Computed values

When RuIr2Cu (P4/mmm) is calculated with r2SCAN+rVV10, the near-Fermi-level density of states (DOS, window half-width ≈ 0.2 eV) is 0.765 states/eV per atom and the average Fermi velocity is 5.088 10⁵ m/s.

When Y2NS (R3m) is calculated with BEEF-vdW, the ΔEf is -1.84 eV atom⁻¹.

We ran PBEsol on cubic Mg2Si (uniaxially strained by +1% along [111]) and found that its E_strain is 0.704 meV atom⁻¹ and its uniaxial stress (tension positive) is 1.069 GPa.

When GaNbO4 (F-43m) (uniaxial strain ∥ [110]: +1.5%, transverse dimensions constant) is calculated with PBEsol (remark: without LO-TO splitting), the highest optical phonon frequency at Γ is 991 cm-1.

When ordered In0.125Ga0.875P (R3m) is calculated with PBEsol, the average volume per atom is 20.7 Å³/atom.

When HfZrMoNi (P4mm) is calculated with LDA, the near-Fermi-level density of states (DOS, window half-width ≈ 0.4 eV) is 0.876 states/eV per atom.

Measurements on unstrained TiIrSb (F-43m) find a smallest direct gap of 2.4 eV (powder, diffuse reflectance). When half-Heusler TiIrSb (uniaxially strained by -1.2% along [110]) is calculated with DD-RSH-CAM, the calculated direct band gap is 2.348 eV.

We ran SOGGA on InGa4AlSb6 (P3m1) (uniaxially strained by -3% along [11-20]) and found that its average volume per atom is 28.9 Å³/atom.

When In5Al3Sb8 (Cm) is calculated with PBEsol (remark: without LO-TO splitting), the highest optical phonon frequency at Γ is 306 cm-1.

We ran r2SCAN+D4 on ordered MgIn1.5Ga0.5O4 (R-3m) and found that its hole effective mass (harmonic mean over directions) is 1.357 m_e.

When HfTaNbC3 (I4mm) is calculated with r²SCAN, the ΔEf is -0.87 eV atom⁻¹.

When ordered Cd0.5Mg0.5Se0.25Te0.75 (P3m1) (shear strain of +4.5% between the [1-100] and [11-20] directions) is calculated with PBEsol, the calculated direct band gap is 1.055 eV.